[r²SCAN] monoclinic CsH2AsO4 [P2_1/m, No. 11]: avg. distance from As to its 4 NNs = 1.693 Å
[GGA-PBE] TiO2(B), (001) facet, 12.5 Å thick: ionization potential = 7.0 eV; vs experimental value: TiO2 (P42/mnm): ionisation energy = 7.36 eV (single crystal, (001) face, photoelectron spectroscopy)